Computed values

Crystal & Space group & Case & measured & Functional & Remark & Result \\
\hline
Nb5Ta2TiC4 & P3m1 & Ti-site Mn (MnTi), 1 in 4 & - & DFT-PBEsol & - & substitution energy 1.21 eV \\
WNb3(0001) surface & R-3m & 4.6 Å film & - & DFT (LDA) & - & work function 3.38 eV \\
CrIr2Rh & Ama2 & (010) surface, 9.3 Å film & - & DFT-PBEsol & - & surface energy 3.08 J/m2 \\
CuPS & Pnma & neutral S antisite on the P site (SP), 24-atom cell & - & DFT (LDA) & - & density of states within about 0.4 eV of the Fermi level 0.126 states/eV per atom \\
VGe2O6 & C2/c & - & - & DFT-PBEsol & - & shortest distance between two atoms 1.744 Å \\
CoIr2Mo & Cmcm & - & - & DFT-r2SCAN & - & lattice constant a 5.403 Å; lattice constant b 9.296 Å; lattice constant c 4.276 Å \\
Cd2MgCl6 & C2/m & - & - & rVV10 & - & lowest optical phonon at the zone centre (negative if imaginary) 37.92 cm⁻¹ \\
NiIr3Si2 & P-4m2 & neutral Ir vacancy (VIr) (site 3 of 3), 24-atom cell, from the pure elements & - & DFT-PBEsol & - & formation energy 1.87 eV \\
Mg2NF & I41/amd & (110) surface, 7.4 Å film & - & HSEsol & - & calculated band gap 1.69 eV \\
InAu2Mg4 & R-3m & neutral Mg vacancy (VMg) (10-fold site), 28-atom cell & - & DFT-r2SCAN & - & density of states within about 0.4 eV of the Fermi level 0.318 states/eV per atom \\
GaNi3LaB & P-31m & - & - & DFT-r2SCAN & - & density of states within about 0.4 eV of the Fermi level 0.608 states/eV per atom \\
Sc4NS(010) surface & C2/m & 6.7 Å film & - & DFT-r2SCAN & - & surface energy 1.54 J/m2 \\
Al2AgMn(110) surface & P4/mmm & 5.9 Å film & - & DFT-HSE06 & - & calculated band gap 0.00 eV \\
tetragonal silver thiogallate & - & - & a = 5.763, c = 10.313 Å (chalcopyrite, single crystal, 298 K, single-crystal x-ray diffraction) & DFT-r2SCAN & - & lattice constant a 5.757 Å; lattice constant c 10.39 Å \\
ordered Sr2PCl0.5Br0.5 & P2/m & - & - & DD-RSH-CAM & - & calculated widest gap near the Fermi level 2.809 eV; calculated gap between filled and empty levels 2.809 eV \\
NiPtFe2(11-20) surface & R-3m & 5.2 Å film & - & HSE12s & - & net magnetic moment 2.05 μB/atom \\
V2W5 & C2/m & - & - & DFT-PBEsol & - & lowest optical phonon at the zone centre (negative if imaginary) 117.1 cm⁻¹ \\
Co4WTa(10-10) surface & P6_3mc & 12.1 Å film & - & DFT-HSE06 & doubtful: it includes the strain energy of another functional's geometry & surface energy 3.06 J/m2 \\
InPt2Y2(100) surface & P4/mbm & 15.4 Å film & - & DFT-r2SCAN & - & mean distance to the nearest neighbour 2.853 Å; distance between the film's outermost nuclei 14.10 Å; shortest distance between two atoms 2.799 Å \\
α-iron disilicide & - & Si-site Rh (RhSi), 1 in 16 & - & DFT-PBEsol & - & substitution energy 0.47 eV \\
GaCrAg2F8(010) surface & Cmmm & 11.4 Å film & - & DFT-HSE06 & - & calculated band gap 4.12 eV \\
Pb2Sn2SSe3 & R-3m & - & - & B3LYP & - & calculated widest gap near the Fermi level 0.703 eV; calculated gap between filled and empty levels 0.703 eV \\
ZrHf2S4Se2 & - & Zr-site vanadium in a sheet, 1 in 4 & - & DFT-PBEsol & - & electron affinity 5.73 eV \\
Al2Ti(10-10) surface & P6_3/mmc & 8.8 Å film & - & HSEsol & - & calculated band gap 0.00 eV \\